DFT results

Crystal & Space group & System & Theory & Result & experiment \\
\hline
CrPt & Pmma & -1% biaxial strain in the (001) plane & PBEsol+DMFT & largest screened d-shell local moment in the paramagnetic phase 3.397 Bohr magnetons; largest unscreened (instantaneous) d-shell local moment 3.675 Bohr magnetons & - \\
MnCu$_4$Al$_5$ & P4/mmm & -1.5% biaxial strain in the (100) plane & GGA-PBEsol & spin polarization P close to the Fermi level -38.89 %; maximum spin magnetic moment on a single atom 1.067 Bohr magnetons; average in-plane stress (σ$_{xx}$ + σ$_{yy}$)/2 (tensile > 0) -2.206 GPa & - \\
Al$_2$GeS & I$\bar{4}$2d & - & optB88-vdW & E$_f$ -0.58 eV/atom & - \\
ZrRuSi & Pnma & -2.4% uniaxial strain along [001] & SevenNet-0 (machine-learned potential) & mean atomic volume 16.4 Å^3/atom & unstrained ZrRuSi (P-62m): volume 15.78 Å³/atom (diffraction) \\